Simulation summary

At the r2SCAN meta-GGA level, ZrVW in Imma, orthorhombic shows a unit-cell parameter a of 5.264 Å, a length of lattice vector b of 5.330 Å, a c lattice constant of 7.464 Å, a ρ_calc of 10.34 g/cm³, an average nearest-neighbor distance of 2.790 Å and a mean bond length at the V site for 6-fold coordination of 2.651 Å.

According to r2SCAN meta-GGA, BaCaRh₂Ge₂ in P4mm, tetragonal has a unit-cell parameter a of 4.163 Å, a c lattice constant of 8.516 Å, a ρ_calc of 5.946 g/cm³ and an average nearest-neighbor distance of 2.717 Å.

According to DFT (PBEsol), MgLaYAl in F-43m, cubic has a unit-cell parameter a of 7.465 Å, a ρ_calc of 4.456 g/cm³ and an average nearest-neighbor distance of 3.232 Å.

According to r2SCAN meta-GGA, Heusler NbRu₂Al (+1.5% uniaxial strain parallel to [111]) has a unit-cell parameter a of 6.168 Å, a ρ_calc of 9.116 g/cm³, an average nearest-neighbor distance of 2.659 Å, a smallest first-neighbour distance of aluminum of 2.659 Å, a maximum first-shell bond length around aluminum of 2.706 Å and a mean transverse strain ε_trans of -0.411 %. Measurements on unstrained NbRu2Al (Fm-3m) find a = 6.135 Å (diffraction).